[MACE-MPA-0 (machine-learned potential)] Fe2Co6NiSi3 in I4/mmm: bulk modulus = 233 GPa
[vdW-DF-cx] orthorhombic BN in Fmm2, ε_[010] = -2%, uniaxial: lowest optical phonon at the zone centre (negative if imaginary) = 701.8 cm⁻¹
[PBE+D3] orthorhombic ordered AuBr0.5I0.5 in Amm2, +2% equibiaxial strain in (010): density of states at the Fermi level = 0.092 states/eV per atom
[r²SCAN] D03 AlFe3: density of states within about 0.2 eV of the Fermi level = 0.953 states/eV per atom, mean Fermi velocity = 3.033 10⁵ m/s, spin polarisation near the Fermi level = -64.81 %, largest spin moment on one atom = 2.606 μB; vs lab value: ordered moment = 2.14 μB (D03, for Fe, the other Fe site, not Fe1)
[GGA-PBE] BCInO, two-dimensional crystal (remark: doubtful): ionization energy = 7.69 eV
[PBE+D3(BJ)] orthorhombic ReSe8TaW2 in Pmm2 (remark: doubtful): largest spin moment on one atom = 0.210 μB
[GGA-PBEsol] SnV3Ge4 in P-43m, on the lattice of SnSi3Ge4: mean distance to the nearest neighbour = 2.434 Å, mean distance from the V site to its 4 nearest neighbours = 2.399 Å
[PBE+D3] trigonal Cd2S3SeZn2 in P3m1, ε = +3.6% along [1-100], all other strain components zero: theoretical band gap = 0.67 eV
[GGA-PBEsol] CuCr2Se4 in Fd-3m, -0.8% uniaxial strain along [001]: magnetic moment = 0.74 μB per atom; vs lab value: unstrained CuCr2Se4 (Fd-3m): net moment = 0.719 μB/atom (give or take 0.13, at 4.2 K, by magnetisation measurement)
[GGA-PBEsol] CoZnO2 in P3m1 (remark: not the ground state; doubtful): density of states within about 0.2 eV of the Fermi level = 0.397 states/eV per atom, spin polarisation near the Fermi level = -93.99 %
[GGA-PBE] cubic FLi in F-43m, at 6 GPa (remark: doubtful: it includes the strain energy of another functional's geometry): enthalpy relative to the rocksalt structure = 73.07 meV/atom
[GGA-PBE] tetragonal GeMoSi in I4mm, ε_[001] = +0.75%, uniaxial: volume = 14.7 Å³ per atom